{"compound": "CoCuPbRe", "space_group": "F-43m", "method": "MACE-MPA-0 (machine-learned potential)", "enthalpy of formation [eV atom⁻¹]": 0.78}
{"compound": "PbTiO3", "space_group": "Pm-3m", "method": "DFT-PBE", "remark": "without LO-TO splitting", "ω_max(Γ) [cm⁻¹]": 464, "experimental value": "PbTiO3 (tetragonal, P4mm): highest zone-centre phonon 794 cm⁻¹ (single crystal, A1(LO3) mode, Raman)"}
{"compound": "TaMoSe4", "space_group": "P-3m1", "method": "DFT (LDA)", "remark": "doubtful: it includes the strain energy of another functional's geometry", "enthalpy of formation [eV atom⁻¹]": -0.76}
{"compound": "LaO12Sb5", "space_group": "R-3m", "method": "revPBE", "volume [A^3/atom]": 15.5, "experimental value": "volume 13.96 Å³/atom (293 K, diffraction)"}
{"compound": "TiZrS4", "space_group": "P3m1", "system": "+1.5% uniaxial strain along [11-20]", "method": "GW (G0W0 from PBE)", "calculated minimum direct band gap [eV]": 1.407}
{"compound": "AsCr2", "space_group": "P4/nmm", "system": "+1% (001) biaxial strain", "method": "DFT-PBEsol", "remark": "doubtful", "N(E) within ~0.4 eV of EF [states/eV per atom]": 0.909, "largest on-site spin moment [Bohr magnetons]": 1.737, "experimental value": "unstrained AsCr2 (Cu2Sb type, P4/nmm): ordered moment 0.4 μB (for Cr, site M(I))"}
{"compound": "CoMoRe6", "space_group": "P-6m2", "system": "+3% (11-20) biaxial strain", "method": "DFT-PBE", "remark": "doubtful: the average over energy may be far from the value at the Fermi level itself, and can even change the other way", "N(E) within ~0.2 eV of EF [states/eV per atom]": 0.931}
{"compound": "ordered Hf0.4Ti0.6N", "space_group": "R-3m", "system": "uniaxially strained by -1.5% along [0001]", "method": "DFT-PBE", "average lateral strain [%]": 0.433}
{"compound": "MgZnO2", "space_group": "C2/m", "system": "+3% uniaxial strain along [010], other dimensions held", "method": "DFT-PBEsol", "strain energy [meV atom⁻¹]": 7.739, "σ_uniaxial (tensile > 0) [GPa]": 8.403}
{"compound": "B6InNi22", "space_group": "F-43m", "method": "DFT-PBE", "volume [A^3/atom]": 9.9}
{"compound": "MgSnO3", "space_group": "R3c", "system": "-1% uniaxial strain along [0001]", "method": "DFT-PBEsol", "average lateral strain [%]": 0.250}
{"compound": "alpha-Ge", "method": "DFT-PBEsol", "remark": "without LO-TO splitting", "ω_max(Γ) [cm⁻¹]": 289, "experimental value": "highest zone-centre phonon 300.5 cm⁻¹ (diamond cubic, 300 K, micro-Raman spectroscopy)"}